Calculated properties

BiSbSe$_3$, nanosheet, -1.2% biaxial strain in its plane
functional: DFT-r2SCAN
remark: doubtful
directionally averaged hole effective mass (harmonic mean): 1.388 m_e

GeSb2S4 [R3m], -2.4% biaxial strain in the (0001) plane
functional: rev-vdW-DF2
strain energy: 8.729 meV per atom
avg. in-plane stress (+ = tension): -2.505 GPa

SnNiPF [P4/mmm]
functional: LDA+U
density of states N(E) averaged over approximately E$_F$ ± 0.2 eV: 0.129 states/eV per atom
spin polarisation of the electronic states near the Fermi level: -4.58 %
maximum local spin moment: 0.943 Bohr magnetons

PtAsCu6 [Fm-3m], on the lattice of PdPtCu6
functional: DFT-r2SCAN
electronic density of states at the Fermi level N(E$_F$): 0.341 states/eV per atom

ordered LiCa$_2$Zn$_{0.5}$Cd$_{0.5}$ [R$\bar{3}$m, No. 166]
functional: DFT-PBE
mean atomic volume: 27.5 A^3/atom

HfTiSi2O8 [Pmmm], -3% biaxial strain in the (010) plane
functional: DFT-r2SCAN
directionally averaged hole effective mass (harmonic mean): 2.050 m_e
avg. in-plane stress (+ = tension): -23.50 GPa

LiBiO$_3$ (lithium bismuthate) [R$\bar{3}$c, No. 167]
functional: DFT (LDA)
mean atomic volume: 11.9 A^3/atom

YSc2InN4 [Cm]
functional: DFT-PBE
remark: doubtful: it includes the strain energy of another functional's geometry
E$_{form}$: -1.30 eV/atom

Sc$_3$Y$_2$N$_5$ [R$\bar{3}$m, No. 166]
functional: DFT-PBE
remark: doubtful: the gap is so narrow that the bands may be crossed or inverted
calculated direct band gap: 0.719 eV

ordered Ta$_{0.75}$Nb$_{0.25}$N [C2/c, No. 15]
functional: DFT-PBE
remark: doubtful: it includes the strain energy of another functional's geometry
total energy with respect to the Imm2-ordered phase: -0.755 meV per atom

ordered Sn$_{0.1}$Si$_{0.9}$ [Imm2, No. 44]
functional: DFT-PBEsol
mean atomic volume: 21.2 A^3/atom

Sn3GeSi6 [R3m]
functional: DFT-HSE06
calculated direct band gap: 0.305 eV

SnSi$_5$Ge$_6$ [C2, No. 5], +2% biaxial strain in the (010) plane
functional: PET-MAD-S 1.6 (machine-learned potential)
lowest optical phonon frequency at Γ (imaginary shown as negative): 83.04 1/cm

HfMoN$_2$ [P$\bar{6}$m2, No. 187]
functional: DFT-r2SCAN
density of states N(E) averaged over approximately E$_F$ ± 0.2 eV: 0.384 states/eV per atom
avg. Fermi velocity v$_F$: 4.603 10⁵ m/s

ordered Si$_{0.5}$Ge$_{0.5}$ [P3m1, No. 156], -0.8% biaxial strain in the (0001) plane
functional: GW (G0W0@PBE)
calculated direct band gap: 1.115 eV

GeVCSn [R3m]
functional: r²SCAN+rVV10
avg. Fermi velocity v$_F$: 5.900 10⁵ m/s

AgCu$_2$Al [F$\bar{4}$3m, No. 216]
functional: SevenNet-0 (machine-learned potential)
C$_{11}$: 109.1 GPa
C$_{12}$: 129.7 GPa
C$_{44}$: 39.63 GPa

Sc$_3$Ga$_2$AlN$_6$ [Cm, No. 8], at 4 GPa
functional: DFT-PBEsol
calculated direct band gap: 2.075 eV

BiSbTe$_3$, nanosheet
functional: DFT-HSE06
remark: doubtful
VBM depth below vacuum: 5.55 eV

TiTaSi$_4$ [P2$_1$/m, No. 11], +1% biaxial strain in the (001) plane
functional: WC
density of states N(E) averaged over approximately E$_F$ ± 0.4 eV: 0.407 states/eV per atom

rock-salt TiN [Fm-3m]
functional: PW91
mean atomic volume: 9.6 A^3/atom
experiment: volume = 9.49 Å³/atom (diffraction)

calcium carbide-I
functional: GW (G0W0@LDA)
calculated energy gap: 3.28 eV

ordered In$_{0.8}$Ga$_{0.2}$P$_{0.4}$As$_{0.6}$ [Imm2, No. 44], +2% biaxial strain in the (100) plane
functional: DFT-PBEsol
strain energy: 7.788 meV per atom
avg. in-plane stress (+ = tension): 2.320 GPa

TaNbVN$_3$ [Pm, No. 6]
functional: DFT-r2SCAN
mean atomic volume: 10.1 A^3/atom